| formula | symmetry | experimental value | method | remark | result |
|---|---|---|---|---|---|
| TmSiO(10-11) surface | P6<sub>3</sub>mc, hexagonal | - | r2SCAN | may be polar | surface energy γ 1.25 J/m^2 |
| K3BiTe3 | P213 | volume 39.82 Å³/atom (diffraction) | r2SCAN | - | volume per atom 40.6 Å3/atom |
| WPt | Pmma | - | r²SCAN+rVV10 | - | rigidity modulus 165 GPa; modulus of elasticity 426 GPa |
| spinel MgRh<sub>2</sub>O<sub>4</sub> | Fd-3m, cubic | - | r2SCAN | - | α<sub>V</sub>/3 at 300 K (r2SCAN, full QHA) 4.6 ×10⁻⁶ K⁻¹; fraction of the positive contribution to thermal expansion canceled by modes with negative Grüneisen parameters at 300 K (r2SCAN) 7 %; ratio of lattice thermal conductivity to coefficient of linear thermal expansion at 300 K (r2SCAN) 12.30 MW/m |
| orthorhombic Cs2AgNbSe4 | #70 | volume 34.89 Å³/atom (diffraction) | r²SCAN+rVV10 | - | volume per atom 34.5 Å3/atom |
| zinc-blende BP | F-43m | - | r2SCAN | - | lattice thermal conductivity along the most conductive direction at 300 K (BTE, r2SCAN) 469.91 W m⁻¹ K⁻¹ |
| ZrTiO4 | P2/c | ZrTiO4 (alloy, Pbcn): band gap 3.65 eV (diffuse reflectance at room temperature) | r2SCAN | - | calculated E<sub>g</sub> 3.49 eV |
| BeVF4 | Cmcm | - | a learned potential, on a structure that the potential relaxed and DFT didn't | - | volume after relaxation with a machine-learning interatomic potential instead of DFT 11.31 Å3/atom; formation energy from a machine-learning potential on its own relaxed structure without DFT relaxation -3.218 eV atom⁻¹; MLIP energy above competing phases (MLIP-relaxed structure, no DFT relaxation) 33 meV/atom |